EAM (force field) predicts that the (0001) surface of WMo2 (P-3m1) (8.2 Å film) has an E_surf of 2.89 J/m^2.
DFT (PBE) gives a N_{O} center (site 4 of 8) in ordered Ta₁.₅Nb₀.₅O₅ (Cm) (10% N-doped) a computed maximum gap around the Fermi energy of 0.614 eV and a computed occupied-unoccupied gap of 0.000 eV.
revPBE predicts that a Ti_{Cr} center in LiCrS₂ (C2/m) (substitution level 1/8) (remark: doubtful: the moment doesn't fit the electron count, so bands are partly filled on this k-mesh) has a net spin magnetic moment per cell of 2.667 Bohr magnetons and a highest spin magnetic moment among all atomic sites of 2.830 Bohr magnetons.
DFT (r2SCAN) gives the (10-11) Sn₄As₃ surface (R-3m) (3.5 Å slab) (remark: doubtful) an average DOS within approximately ±0.2 eV of the Fermi level of 0.306 states/eV per atom.
revPBE predicts that a Nb_{Zr} center (site 2 of 2) in ordered Hf₀.₂₅Zr₀.₇₅O₂ (Amm2) (substitution level 1/6) has a net spin magnetic moment per cell of 1 Bohr magnetons and a highest spin magnetic moment among all atomic sites of 0.750 Bohr magnetons.
HSE06+D3(BJ) gives the (100) ordered AlP₀.₂As₀.₈ surface (Imm2) (4.0 Å slab) a computed lowest direct band-gap energy E_dir of 2.735 eV.
PBE0@PBE predicts that the (110) zincblende GaN surface (F-43m) (7.9 Å slab) has a computed band-gap energy of 3.47 eV. Measurements on bulk GaN (zincblende, F-43m) find a band gap of 3.3 eV (low temperature).
DFT (LDA) gives LiCrRu2 (Fm-3m) an average DOS within approximately ±0.2 eV of the Fermi level of 0.830 states/eV per atom and an average Fermi velocity of 3.427 10⁵ m/s.
DFT (PBEsol) predicts that a V_{Ta}[0] center in Ta₂O₅ (Cmmm) (28-atom host supercell) has an average displacement of first-nearest-neighbor atoms away from the defect site of -0.096 angstrom and a max. displacement of host atoms of 1.276 angstrom.
SevenNet-l3i5 (machine-learned potential) gives In₆P₂Sb₃As (Pmm2) a modulus of rigidity (Hill average) of 18.91 GPa, an E_VRH of 49.59 GPa, an ω_max(Γ) of the simulation cell of 299.6 1/cm, an In₃PAs₂–In₃PSb₂ mixing energy (Pmm2 endmembers as reference) of 3.405 meV per atom, a Poisson's ratio (Voigt–Reuss–Hill average) of 0.311 and an empirically predicted hardness HV of 2.856 GPa.
vdW-DF gives TiVMo₂S₈ (P-1) a computed band-gap energy of 0.00 eV.
DFT (PBEsol) predicts that ordered Si₀.₅Ge₂.₅C (P-42m) has an atomic volume of 16.5 Å^3/atom.
MACE-MPA-0 (machine-learned potential) predicts that a V_{Si}[0] center (next to 2 Ir, 1 Mo, 2 Si and 4 Ti) in Ti₂MoIrSi₄ (Pm) (32-atom cell, chemical potentials of the pure elements) has a defect formation energy of 0.85 eV.
SCAN gives a V_{Sn}[0] center (next to 1 C) in Sn₃CGe₂ (P3m1) (24-atom cell, chemical potentials of the pure elements) (remark: doubtful: it includes the strain energy of another functional's geometry) a defect formation energy of 1.76 eV.
DFT (PBEsol) gives Ta₂NbTe₆ (C2/m) a lowest zone-center optical phonon frequency (negative if imaginary) of 52.52 1/cm.
PBE0@PBE gives the (010) ordered Cd₀.₅Zn₀.₅Se surface (Cm) (8.3 Å slab) a VBM depth below vacuum of 6.79 eV.
DFT (PBEsol) gives the (11-20) surface of CoNiCu (P3m1) (4.9 Å film) an E_surf of 2.50 J/m^2.
rev-vdW-DF2 gives a sheet of WS2 (P63/mmc) (2 layers) a conduction band minimum below the vacuum level of 4.09 eV. Measurements on WS2 (R3m) find an electron affinity of 3.62 eV (film, 1 layer, inverse photoemission with UPS).
HSE06@PBE predicts that a 2D sheet of GaS (R-3m) (1-layer) has a conduction band minimum below the vacuum level of 3.35 eV.
DFT (LDA) gives the (100) surface of Zr2O2STe (P21) (17.4 Å film) an E_surf of 1.08 J/m^2.
DFT (r2SCAN) predicts that the (110) ScAg₂ surface (I4/mmm) (10.1 Å slab) has an average DOS within approximately ±0.2 eV of the Fermi level of 0.659 states/eV per atom.
DFT (LDA) predicts that SnPb3SeS3 (Pm-3m) has an ω_max(Γ) of the simulation cell of 127.2 1/cm.
rev-vdW-DF2 gives a Bi_{Sb} center (site 4 of 4) in ordered GeSb₂Se₁.₅Te₂.₅ (Pm) (substitution level 1/8) a unit-cell parameter a of 7.248 angstrom, a length of lattice vector b of 4.203 angstrom, a c-axis lattice parameter of 13.73 angstrom, an average nearest-neighbor distance at the 6-coordinate dopant site of 3.049 angstrom and a relative change in mean atomic volume of 0.484 %.
DFT (PBEsol) gives the (110) CsCl-type CoAl surface (4.0 Å slab) an average DOS within approximately ±0.2 eV of the Fermi level of 1.480 states/eV per atom.
DFT (PBE) predicts that KPd₂O₃ (R-3m) has an atomic volume of 17.3 Å^3/atom. Experimentally, it has a volume of 16.66 Å³/atom (293 K, diffraction).
RPBE gives CdI2-type FeBr2 (P-3m1) an average DOS within approximately ±0.2 eV of the Fermi level of 0.858 states/eV per atom, an average Fermi velocity of 1.447 10⁵ m/s, a spin polarisation near the Fermi level of -100 % and a highest spin magnetic moment among all atomic sites of 3.401 Bohr magnetons. Experimentally, it has an ordered moment of 3.9 μB (for Fe).
DFT (LDA) gives the (010) Cu₂Al₅ surface (P-1) (5.7 Å slab) an average DOS within approximately ±0.2 eV of the Fermi level of 0.429 states/eV per atom.
DFT (PBE) predicts that ordered NbAs₀.₂₅P₀.₇₅ (P1) has an atomic volume of 16.4 Å^3/atom.
DFT (r2SCAN) gives a 2D sheet of ordered Hf₀.₅Zr₀.₅PI₀.₇₅Cl₀.₂₅ (remark: doubtful: it includes the strain energy of another functional's geometry) a heat of formation of -1.10 eV atom⁻¹.
DFT (LDA) gives Sn₂Pb₃Ge₅ (R3m) an average DOS within approximately ±0.4 eV of the Fermi level of 0.091 states/eV per atom.
DFT (PBE) predicts that the (010) CaZn₃Se₄ surface (Amm2) (15.2 Å slab) has a vacuum work function of 4.55 eV.
DFT (PBEsol) predicts that Cu3Ti-type Cu₃Sn has a unit-cell parameter a of 4.259 angstrom, a length of lattice vector b of 5.450 angstrom and a c-axis lattice parameter of 4.774 angstrom. In experiments on it, a = 4.32, b = 5.49, c = 4.74 Å (diffraction, on the paper's own axes).